DFT results

crystal  space group  case  theory  remark  highest zone-center phonon frequency [cm-1]  measured
BaSr2Zr3O9  P-3m1  -  AM05  without LO-TO splitting  818  -
ordered NbS$_{0.5}$Se$_{1.5}$  P$\bar{6}$m2  -  PBE+D3(BJ)  without LO-TO splitting  363  -
BaSbCl  Cc  +1.5% uniaxial strain along [010], other dimensions held  PBE  without LO-TO splitting  115  -
ordered Cd$_{0.5}$Zn$_{0.5}$O  R3m  +0.5% biaxial strain in the (11-20) plane  SevenNet-l3i5+D3(BJ) (machine-learned potential)  without LO-TO splitting  535  -
ordered In$_{0.5}$Ga$_{0.5}$P$_{0.5}$As$_{0.5}$  Pmm2  -0.75% biaxial strain in the (001) plane  PBE  without LO-TO splitting  310  -
sodium acid fluoride  R$\bar{3}$m  -  PBE+D3(BJ)  doubtful; without LO-TO splitting  1659  highest zone-centre phonon 1500 cm⁻¹ (A2u, HF2 asymmetric stretch, broad band, vibrational and neutron spectroscopy)
WS2  -  sheet, +4.5% uniaxial strain along a shortest lattice vector, other dimensions held  GFN1-xTB (tight binding)  without LO-TO splitting  435  -
ordered CdS$_{0.5}$Se$_{0.5}$  P3m1  -  PBEsol  without LO-TO splitting  262  -
BN  F-43m  -  AM05  without LO-TO splitting  1052  highest zone-centre phonon 1056 cm⁻¹ (zinc blende (cubic), Raman scattering)
vacancy-ordered double perovskite dicesium tin hexaiodide  -  +2% uniaxial strain along [001]  PBEsol  without LO-TO splitting  158  -
CuAu-ordered In$_{0.5}$Ga$_{0.5}$Sb  P$\bar{4}$m2  +1.2% uniaxial strain along [100]  PBEsol  without LO-TO splitting  201  -
ordered Sn$_{0.25}$Ge$_{0.75}$  P6$_{3}$mc  +1% biaxial strain in the (0001) plane  PBE  without LO-TO splitting  245  -
gallium monotelluride  -  sheet, +2.4% biaxial strain in its plane  PBEsol  without LO-TO splitting  276  -
In3NPAs  Cm  -  MACE-MPA-0 (machine-learned potential)  without LO-TO splitting  441  -
BaSrHgBi$_{2}$  P3m1  -  PET-OMAD-S (machine-learned potential)  without LO-TO splitting  120  -
SnSi$_{11}$  P$\bar{4}$m2  +2% biaxial strain in the (001) plane  PET-OMat-S (machine-learned potential)  without LO-TO splitting  480  -
Li2BiH5  I4/m  -  AM05  without LO-TO splitting  1482  -
hcp nickel  -  -  PBEsol  without LO-TO splitting  305  -
ordered GaAs$_{0.75}$P$_{0.25}$  P$\bar{4}$3m  on the lattice of In4As3P  PBEsol  doubtful; without LO-TO splitting  245  -
KTlH$_{4}$N$_{2}$  Pm  -  PET-OMat-S (machine-learned potential)  without LO-TO splitting  3388  -
ordered Al$_{0.25}$Ga$_{0.75}$P  P$\bar{4}$3m  -  GFN1-xTB (tight binding)  without LO-TO splitting  362  -
YGaGe  P$\bar{6}$2m  -  PET-OMAD-S (machine-learned potential)  without LO-TO splitting  224  -
MgCu$_{2}$Zn$_{2}$O$_{5}$  R3m  -  MACE-MPA-0 (machine-learned potential)  without LO-TO splitting  530  -
ordered ScIn$_{0.5}$Ga$_{0.5}$O$_{3}$  P$\bar{6}$m2  -  MACE-MPA-0 (machine-learned potential)  without LO-TO splitting  673  -